## HoCrO3 (Pnma)
r2SCAN+rVV10 results
ρ: 8.21 g/cm³
energy above the lowest-energy combination of other phases: -71 meV atom⁻¹

## SrCaZn2 (Pmc21)
r²SCAN results
minimum anti-site pair energy: -0.01 eV

## Ca2Ag5Zn5 (Pmmm)
r2SCAN+rVV10 results
V/N: 18 Å³/atom

## Pd₆Si (Cmcm)
r²SCAN results
magnetization M: 0.0 μ_B/atom

## GeRh₃Y₂(112̄6) surface (R3̄m)
r²SCAN results
workfunction: 3.6 eV

## orthorhombic MgSiN2 (Pna21), (210) surface
r²SCAN results
remark: may be polar
surface energy σ: 2.3 J m-2

## olivine-type CaGaO₄Y
r²SCAN results
ρ: 4.43 g/cm³
energy above the lowest-energy combination of other phases: -16 meV atom⁻¹
cohesive energy (E_coh): 6.02 eV atom⁻¹

## lakargiite (CaO₃Zr)
DD-RSH-CAM results
bandgap calculated with the DD-RSH-CAM functional: 6.98 eV

## IrO₂(101) surface (P4₂/mnm)
r²SCAN results
surface energy σ: 2.0 J m-2

## Fe2SiO4 (Pnma)
r2SCAN+U results
V/N: 11 Å³/atom
expt.: volume = 10.96 Å³/atom (296 K, diffraction)

## Sr2ScO3 (Immm)
r²SCAN results
calculated band gap Eg: 0.0 eV

## F₅RbSb(011) surface (P1)
band alignment in G0W0 (on r2SCAN's bands) results
G0W0 ionization potential: 9.77 eV
E_vac − E_CBM (G0W0, most stable face): 2.51 eV

## Al₆Ca₄O₁₂Se (I4̄3m)
r²SCAN results
V/N: 16 Å³/atom

## MgO₂₄S₆Sn₂Zn (R3)
r2SCANh results
magnetization M: 0.0 μ_B/atom

## AgBiCl₄ (C2/c)
DD-RSH-CAM with spin-orbit coupling results
calculated band gap Eg: 4.8 eV

## CsF₄Tl (Pbcm), mercury substituting for thallium
the study of a defect (r2SCAN, along one configuration coordinate) results
Huang–Rhys parameter S of the defect center: 22.9
acceptor-related photoluminescence bandwidth (room temperature): 0.658 eV

## AlCuNi₆(112) surface (P4/mmm)
RPBE results
H adsorption energy (RPBE): -0.59 eV
E_ads of CH₃ (RPBE): 0.70 eV
H adsorption energy minus CH₃ adsorption energy (RPBE): -1.28 eV

## Ga2SbP (I-42d)
the study of doping limits (r2SCAN+rVV10, against HSE06's band edges) results
n-type doping limit below the conduction band minimum: 0.12 eV

## Al₇O₂₄VY₈ (P1̄)
r²SCAN results
remark: the magnetic order is undecided
maximum local magnetic moment: 1.46 μ_B
saturation magnetization: 0.06 T
energy advantage of parallel spin alignment over the best alternative arrangement: 0.0 meV per magnetic atom

## Ni₉Sb₂Ta (Pmmn)
r²SCAN results
E_form: -0.2 eV atom⁻¹

## O₃₂SbV₈Y₇ (I4̄)
r2SCANh results
ρ: 4.90 g/cm³
energy above the lowest-energy combination of other phases: 49 meV atom⁻¹

## Cd₂MgTe₃(010) surface (Cc)
r2SCAN+rVV10 results
depth of the conduction band minimum below the vacuum level in semilocal DFT: 3.98 eV
ionisation potential from a semi-local functional: 5.77 eV

## InSbTeZn (R3m)
r2SCAN+rVV10 results
calculated band gap Eg: 0.7 eV

## B2 ZrCo (Pm-3m), (211) surface
r²SCAN results
surface energy σ: 2.2 J m-2